{"formula": "trigonal Ti₄Mg₂C₃O₃", "sg": "#164", "xc": "DFT (r2SCAN)", "lowest principal value of ρe-ph at room temperature from the r2SCAN functional [uOhm cm]": 19.99, "resistivity anisotropy ρ_max/ρ_min (r2SCAN)": 924.21, "phonon contribution to the resistivity at 77 K (Ziman formula, r2SCAN meta-GGA) [uOhm cm]": 1.53, "temperature coefficient of resistivity (TCR) due to electron-phonon scattering at room temperature, calculated with r2SCAN [% per K]": 0.49, "Drude momentum relaxation time at room temperature calculated with r²SCAN [fs]": 17.9, "r2SCAN plasma frequency [eV]": 3.02}
{"formula": "rhombohedral OsCo₃Sb₁₂", "sg": "#148", "xc": "PBEsol, quasi-harmonic to first order", "αL (directional mean, 300 K, PBEsol) [10⁻⁶/K]": 8.1, "mean linear CTE (300–1000 K, PBEsol) [10⁻⁶/K]": 8.6, "GGA-PBEsol mean Grüneisen coefficient at room temperature": 1.38, "(∂P/∂T)_V at room temperature from PBEsol [MPa/K]": 2.36}
{"formula": "trigonal In₂SiF₆", "sg": "#164", "xc": "r2SCAN+rVV10", "theoretical density [g/cc]": 4.62, "ΔE vs. competing phases [meV per atom]": 15, "atomization energy per atom [eV/atom]": 4.48}
{"formula": "monoclinic CsSiPTe", "sg": "#9", "xc": "r2SCAN+rVV10", "mean refractive index change per unit pressure [10⁻³ per GPa]": 87.29, "maximum acousto-optic figure of merit M2 for longitudinal waves [10⁻¹⁵ s³/kg]": 351.11, "maximum n⁷p²/(ρv) for Brillouin scattering [10⁻⁹ m² s/kg]": 2600.1}
{"formula": "trigonal Bi₂SrBaLi₂", "sg": "#164", "xc": "r2SCAN with spin-orbit coupling", "r²SCAN bandgap Eg with SOC [eV]": 0.32}
{"formula": "orthorhombic BiAuK₂", "sg": "#63", "xc": "DD-r2SCANH with spin-orbit coupling", "bandgap difference (lowest direct − fundamental, DD-r2SCANH) [eV]": 0.21}
{"formula": "monoclinic Hg₂LuNaO₄", "sg": "#12", "xc": "DFT (r2SCAN)", "theoretical density [g/cc]": 8.83, "ΔE vs. competing phases [meV per atom]": -17, "atomization energy per atom [eV/atom]": 3.96}
{"formula": "K2MgGeCl6", "sg": "Fm-3m", "xc": "the Bethe-Salpeter equation (on r2SCAN's bands)", "BSE binding energy of the lowest singlet exciton [eV]": 0.622, "energy of the first bright exciton relative to the lowest singlet exciton [meV]": 0.000, "total oscillator strength of the lowest bright exciton [per nm³]": 4.21, "oscillator strength of the first bright exciton along its strongest polarization direction [per nm³]": 4.2, "E(S1) − E(T1) [meV]": 949.1}
{"formula": "tetragonal Nb₃Zr₂Se", "sg": "#129", "xc": "DFT (r2SCAN)", "theoretical density [g/cc]": 7.35, "ΔE vs. competing phases [meV per atom]": 96, "atomization energy per atom [eV/atom]": 5.97, "DOS(EF) [per eV per atom]": 1.06}
{"formula": "RbKSn4", "sg": "Imm2", "xc": "DFT (r2SCAN)", "net spin moment [μB per atom]": 0.00}
{"formula": "rhombohedral IrRu₃As₁₂", "sg": "#148", "xc": "DFT (r2SCAN)", "theoretical density [g/cc]": 7.51, "ΔE vs. competing phases [meV per atom]": 84, "atomization energy per atom [eV/atom]": 4.07, "DOS(EF) [per eV per atom]": 0.68}
{"formula": "cubic Cs₆OS₂", "sg": "#225", "xc": "hybrid DFT (HSE06)", "theoretical electronic band gap [eV]": 3.04}
{"formula": "orthorhombic Pd₃NaH₂", "sg": "#65", "xc": "DFT (r2SCAN)", "formation energy [eV/atom]": -0.19}
{"formula": "tetragonal Bi₅O₄S₂Cl₃", "sg": "#107", "xc": "r2SCAN+rVV10", "conduction-band density of states effective mass [mₑ]": 0.93, "electron effective mass in the lightest direction [mₑ]": 0.18, "energy separation to the next conduction band at the CBM [eV]": 0.38, "valence-band DOS effective mass [mₑ]": 0.66, "minimum eigenvalue of the hole effective-mass tensor [mₑ]": 0.11, "energy separation to the next band at the valence band maximum [eV]": 0.73}
{"formula": "NaBaBi", "sg": "Pnma", "xc": "HSE06+D3", "volume per atom [Å^3/atom]": 33.7, "experiment": "NaBaBi (P-62m): volume = 36.16 Å³/atom (diffraction)"}
{"formula": "tetragonal In₅PdPr", "sg": "#123", "xc": "a learned potential, at 300 K with vibrations, on a structure that the potential relaxed and DFT didn't", "volume at room temperature from a machine-learned potential including vibrational effects [Å^3/atom]": 23.54}